Computed values

compound & space group & system & measured & functional & remark & result \\
\hline
Mg$_{2}$AgZn & #225 & neutral antisite zinc on the magnesium sublattice (Zn$_{Mg}$), 32-atom simulation cell & - & DFT-PBE & - & mean outward shift of the defect site's first shell of neighbours -0.066 Å; largest shift of a host atom 0.079 Å \\
BiSbSTe2 & C2/m & (010) surface, 6.3 Å film & - & DFT-PBE & - & electron affinity 4.5 eV \\
In$_{3}$PAs$_{2}$ & #156 & (11$\bar{2}$0) facet, thickness t = 8.5 Å & bulk In3PAs2 (alloy, F-43m): band gap = 0.7 eV (0 K, transmission edge and photoluminescence) & r²SCAN+rVV10 & - & calculated smallest direct gap 1.319 eV \\
WRe$_{2}$S$_{6}$ & - & two-dimensional (2D) nanosheet & - & RPBE & - & calculated band gap 0.0 eV \\
Mo3Mn3Pt2 & P-6m2 & - & - & DFT-PBEsol & - & energy of formation -0.1 eV/atom \\
wurtzite SiGe & #186 & (11$\bar{2}$0) facet, hydrogen-terminated film, 3.9 Å thick & - & DFT-PBE & - & ionization energy 5.5 eV \\
GaS & - & neutral antisite sulfur on the gallium sublattice (S$_{Ga}$) in a sheet, 36-atom simulation cell & - & hybrid DFT (HSE06) & doubtful & net spin moment of the cell 1 μB \\
rock-salt TiN & Fm-3m & neutral N interstitial, 32-atom cell, Ti-rich & - & DFT-PBEsol & - & defect formation energy 8.6 eV \\
GaAl2Sb3 & Imm2 & (010) surface, 6.5 Å film & - & DFT-PBEsol & - & ionization energy 4.7 eV \\
Al$_{5}$P$_{3}$As$_{2}$ & #160 & tin substituting for arsenic (Sn$_{As}$) (site 1 of 2), 1 in every 8 substituted & - & mBJ & doubtful: the moment doesn't fit the electron count, so bands are partly filled on this k-mesh & net spin moment of the cell 0.555 μB; largest spin moment on one atom 0.228 μB \\
TiWSi4 & F222 & (110) surface, 4.0 Å film & - & DFT-PBEsol & - & surface energy 2.2 J/m2 \\
GeSb$_{2}$Se$_{4}$ & #160 & two-dimensional (2D) nanosheet, number of layers: 1 & - & DFT (LDA) & - & energy of formation -0.2 eV/atom \\
Si$_{5}$Ge$_{2}$Sn$_{3}$ & #8 & antimony substituting for silicon (Sb$_{Si}$) (site 5 of 5), 20% Sb substitution & - & DFT (r2SCAN) & - & density of states within about 0.4 eV of the Fermi level 0.289 states/eV per atom \\
InN & #216 & (110) facet, thickness t = 14.3 Å & bulk InN (zincblende, F-43m): band gap = 0.61 eV (direct) & hybrid DFT (HSE06) & - & calculated band gap 0.9 eV \\
MnCoSi & #62 & (010) facet, thickness t = 3.5 Å & - & DFT (LDA) & - & work function 4.8 eV \\
Si4GeC3 & P-43m & H substituting for C, 16.7% H & - & DFT-PBEsol & - & mean distance from the doped site to its 4 nearest neighbours 2.216 Å; change in volume per atom 1.657 % \\
R8 Si & - & arsenic at a substitutional site (As$_{Si}$) (site 2 of 2), 3.12% As substitution & - & DFT-PBEsol & - & lattice constant a 9.413 Å; lattice constant c 5.606 Å; mean distance from the doped site to its 4 nearest neighbours 2.451 Å; change in volume per atom 0.630 % \\
Sr$_{2}$H$_{2}$BrCl & #99 & - & - & DFT (r2SCAN) & doubtful: it includes the strain energy of another functional's geometry & energy of mixing from SrHBr and SrHCl in the P4/nmm structure 6.404 meV/atom \\
InGaSbBi & #160 & - & - & r²SCAN+D4 & doubtful & density of states within about 0.4 eV of the Fermi level 0.084 states/eV per atom \\
NaNCO & #160 & (11$\bar{2}$0) facet, thickness t = 6.9 Å & - & HSE06@PBE & - & ionization energy 7.3 eV \\
Ge$_{5}$SiN$_{8}$ & #166 & sulfur substituting for nitrogen (S$_{N}$) (next to 4 Ge), 1 in every 16 substituted & - & TPSS & doubtful & calculated widest gap near the Fermi level 0.620 eV \\
CdCr$_{2}$Se$_{4}$ & #141 & phosphorus substituting for selenium (P$_{Se}$), 1 in every 16 substituted & - & RPBE & - & net spin moment of the cell 23 μB; largest spin moment on one atom 3.172 μB \\
Hf2Ti2P3 & R3 & neutral Hf vacancy (next to 6 P and 3 Ti), 28-atom cell, from the pure elements & - & PET-OMat-S (machine-learned potential) & - & defect formation energy 1.9 eV \\
NaLi$_{7}$F$_{8}$ & #225 & - & - & PBE+D3(BJ) & doubtful & hole mass (harmonic mean over directions) 2.531 m_e \\